Simulation summary

* Li2MgTiSe4 [P2/m], on the lattice of Li2MgZrSe4: HSE06 computed lowest direct bandgap 0.943 eV
* Rb5AuO2Te [P4/mmm], on the lattice of Rb5AgO2Te: LAK computed lowest direct bandgap 1.166 eV
* CaSnTe₂ [P4/mmm]: HSE06 computed lowest direct bandgap 0.520 eV
* Cs2RbRhF6 [R-3], +1.5% shear strain between [11-20] and [0001]: HSE06 computed lowest direct bandgap 4.724 eV
* Na₂SrPbI₆ [R3]: MVS computed lowest direct bandgap 4.233 eV
* Ba₂SeH₂ [I4/mmm]: PBEsol computed lowest direct bandgap 2.045 eV
* Cs2Se [Fm-3m]: r²SCAN+D3(BJ) computed lowest direct bandgap 2.758 eV
* r-BS: DD-r²SCANH computed lowest direct bandgap 4.482 eV
* SnC2N2Te2 [P-1]: rev-vdW-DF2 computed lowest direct bandgap 1.781 eV
* RbNaTeBr₆ [P312]: LDA computed lowest direct bandgap 2.643 eV
* LiBiS₂ [R3̄m], -0.75% biaxial strain parallel to (0001): HSE06 computed lowest direct bandgap 2.069 eV
* α-GeSe, (001)-plane biaxial strain: -1.5%, cell clamped out of plane: DD-r²SCANH computed lowest direct bandgap 1.279 eV; vs measured: unstrained GeSe (orthorhombic layered, Pnma): smallest direct gap 1.21 eV (300 K, photoreflectance)
* 2H-YCuO₂, +1% biaxial strain parallel to (0001): GW (G0W0@r²SCAN) computed lowest direct bandgap 3.734 eV
* BaSO₄ [Cmcm]: r²SCAN computed lowest direct bandgap 6.438 eV
* LiSn₂I₅ [C2]: HSE12s+SOC computed lowest direct bandgap 1.731 eV
* Ag2ZnSnS4 [I-42m], +1.5% biaxial strain in the (001) plane, other dimensions held: HSE06 computed lowest direct bandgap 1.350 eV, elastic strain energy 3.806 meV/atom, half-trace of the in-plane stress tensor (compression negative) 1.699 GPa
* BCl₃ [P6₃/m]: r²SCAN+D3(BJ) computed lowest direct bandgap 5.388 eV
* Sn₃O₄ [P2₁/c], [001] axis strained uniaxially by +1%: HSE06 computed lowest direct bandgap 2.770 eV
* chalcostibite CuSbS₂, -1% biaxial strain parallel to (001): HSE06 computed lowest direct bandgap 1.704 eV; vs measured: unstrained CuSbS2 (Pnma): smallest direct gap 1.6 eV (300 K, optical absorption)
* BaSe₂S [P4̄2₁m], [100] axis strained uniaxially by -3%: PBEsol+D3 computed lowest direct bandgap 0.831 eV
* CdZn₂Te₃ [P31m]: HSEsol computed lowest direct bandgap 1.728 eV
* CdSb₂PbO₆ [R3]: SCAN+rVV10 computed lowest direct bandgap 1.874 eV
* Cs₃OI [Pm3̄m]: LDA computed lowest direct bandgap 0.447 eV
* MgPbSn₂Te₄ [P2/m]: HSE06 computed lowest direct bandgap 0.669 eV
* MgHgSi₂Sb₄ [I4̄]: HSE06 computed lowest direct bandgap 0.773 eV
* Li2ZnGeTe4 [I-42m]: HSE06 computed lowest direct bandgap 1.370 eV, m_h* (harmonic average over directions) 0.369 m₀
* ScNbS4 [P2/c]: sX-LDA computed lowest direct bandgap 1.054 eV
* wurtzite MgTe [P6₃mc], [112̄0]–[0001] shear strain: +4.5%: M06-HF computed lowest direct bandgap 7.422 eV; vs measured: unstrained MgTe (β, wurtzite, P63mc): band gap 3.49 eV (direct)
* CuAgSn₂N₂O₂ [Pm], in the CuAgGe₂N₂O₂ lattice: HSE06 (remark: doubtful) computed lowest direct bandgap 1.593 eV
* Ga₂AlP₃ [I4̄m2]: GW (G0W0@r²SCAN) computed lowest direct bandgap 2.608 eV
* antiperovskite Sr₃PbO [Pm3̄m], (110)-plane biaxial strain: +2%, cell clamped out of plane: HSE06 computed lowest direct bandgap 0.203 eV, elastic strain energy 7.712 meV/atom, half-trace of the in-plane stress tensor (compression negative) 2.133 GPa
* MgSnO₃ [P2₁/m], [010] axis strained uniaxially by -2.4%: GLLB-SC computed lowest direct bandgap 5.360 eV